{"compound": "Ti4ON3", "space_group": "No. 221", "method": "PBEsol+DMFT at 600 K, paramagnetic", "DMFT mass renormalization": 1.26, "DMFT-calculated electronic heat capacity coefficient per f.u. [mJ/(mol K²)]": 11.2, "instantaneous local moment (DFT+DMFT) [μB]": 1.456, "long-lived local magnetic moment (DMFT) [μB]": 0.15, "DMFT-calculated electronic gap of the paramagnet [eV]": 0.0}
{"compound": "YRu3B2 (yttrium ruthenium boride)", "space_group": "No. 191", "measured": "volume = 13.13 Å³/atom (diffraction)", "method": "the RPA on the volume (on r²SCAN's orbitals)", "RPA atomic volume [Å^3/atom]": 13.07}
{"compound": "CdAlSbTe", "space_group": "R3m", "method": "DD-RSH-CAM with spin-orbit coupling", "calculated minimum direct energy gap less the fundamental gap with the dielectric-dependent range-separated hybrid DD-RSH-CAM [eV]": 0.00}
{"compound": "Pt2S3 (platinum sesquisulfide)", "space_group": "No. 166", "method": "optB86b-vdW", "cell volume per atom [Å^3/atom]": 18}
{"compound": "CaAg2SnS4 (calcium silver tin sulfide)", "space_group": "No. 121", "system": "(001) surface plane", "method": "r²SCAN+rVV10", "ionisation energy [eV]": 5.9}
{"compound": "Ni2GeP(120) surface", "space_group": "No. 57", "system": "no spin", "method": "DFT (r2SCAN)", "surface energy [J/m²]": 1.3}
{"compound": "CaMgO2 (calcium magnesium dioxide)", "space_group": "No. 59", "method": "AFQMC on cohesion (with the RPA's size correction)", "AFQMC cohesive energy [eV/atom]": 5.26, "relative correlation contribution to the cohesive energy [%]": 33}
{"compound": "intermetallic CaMgZn", "space_group": "No. 38", "method": "DFT (r2SCAN)", "formation energy per atom [eV/atom]": -0.2}
{"compound": "ZrAsTe", "space_group": "Immm", "method": "G₀W₀@HSE06 with spin-orbit coupling", "E_inv (G0W0, negative for inverted bands) [eV]": -1.82, "energy margin of the class assignment at the G0W0 level [eV]": 1.81}
{"compound": "CaAl2Si2-type BaMg2As2", "space_group": "No. 164", "method": "r²SCAN+rVV10", "formation energy per atom [eV/atom]": -1.2}
{"compound": "Ca2Cu6As5 (calcium copper arsenide)", "space_group": "No. 139", "system": "(105) surface plane", "method": "DFT (r2SCAN)", "surface energy [J/m²]": 0.5}
{"compound": "ScHf5N5 (scandium hafnium nitride)", "space_group": "No. 12", "system": "(201) surface plane", "method": "DFT (r2SCAN)", "work function [eV]": 2.7}
{"compound": "SrRuO3", "space_group": "Pnma", "method": "DFT (r2SCAN)", "formation energy per atom [eV/atom]": -2.1}
{"compound": "Cs2K(CO3)F", "space_group": "No. 5", "method": "DFT (r2SCAN)", "formation energy per atom [eV/atom]": -2.1}
{"compound": "intermetallic MnNi2(001) surface", "space_group": "No. 65", "method": "DFT (r2SCAN)", "surface energy [J/m²]": 2.3}
{"compound": "Li3FeSi2O7", "space_group": "P21", "system": "(010) surface", "method": "DFT (r2SCAN)", "remark": "may be polar", "surface energy [J/m²]": 0.8}
{"compound": "Mg3Se2S(010) surface", "space_group": "No. 9", "method": "r²SCAN+rVV10", "surface energy [J/m²]": 0.7}
{"compound": "MoSi2-type FeAl2", "system": "double counting: fixed, kelvin: 600", "method": "r²SCAN+DMFT at 600 K with a fixed double counting", "relative DMFT spectral weight of the magnetic ions at the poorer gap edge (taken as 0 for no gap or a gap set by a wide band) [%]": 0.00}
{"compound": "Pb3CrS5 (lead chromium sulfide)", "space_group": "No. 193", "method": "DFT (r2SCAN)", "formation energy per atom [eV/atom]": -0.6}
{"compound": "intermetallic SrAuIn3(110) surface", "space_group": "No. 107", "method": "DFT (r2SCAN)", "surface energy [J/m²]": 0.7}
{"compound": "beta-sodium metagallate", "method": "DFT (r2SCAN)", "calculated band gap E_g [eV]": 3.6}
{"compound": "CaBO2(OH)", "space_group": "P21/c", "method": "DFT (r2SCAN)", "shear modulus [GPa]": 35, "Young's modulus [GPa]": 92}
{"compound": "intermetallic ThFe4Al8", "space_group": "No. 139", "method": "DFT (r2SCAN)", "formation energy per atom [eV/atom]": -0.4}
{"compound": "YCuSn2", "space_group": "P4/nmm", "method": "DFT (r2SCAN)", "compression modulus [GPa]": 70}
{"compound": "Ruddlesden-Popper Sr4Fe3O10", "method": "hybrid DFT (HSE06)", "calculated band gap E_g [eV]": 0.0}
{"compound": "intermetallic BaNi2Zn9(312) surface", "space_group": "No. 141", "system": "no spin", "method": "DFT (r2SCAN)", "surface energy [J/m²]": 1.1}
{"compound": "Cu2CoGeSe4", "space_group": "No. 121", "method": "DFT (r2SCAN)", "net spin moment [Bohr magnetons per atom]": 0.0}
{"compound": "Ca2(CN2)I2", "space_group": "C2/m", "method": "r²SCAN+rVV10", "formation energy per atom [eV/atom]": -1.4}
{"compound": "Na2GaH5 (sodium gallium hydride)", "space_group": "No. 141", "method": "the RPA on a reaction (on r²SCAN's orbitals)", "RPA H2 release energy [eV per molecule]": -0.07}
{"compound": "SrAlSi5O2N7", "space_group": "P1", "method": "hybrid DFT (HSE06)", "calculated minimum vertical gap between the valence and conduction bands [eV]": 5.30}
{"compound": "rock-salt thorium monoarsenide", "method": "r²SCAN+rVV10", "formation energy per atom [eV/atom]": -1.6}
{"compound": "B2 CoGa", "space_group": "No. 221", "method": "DFT (r2SCAN)", "net spin moment [Bohr magnetons per atom]": 0.0}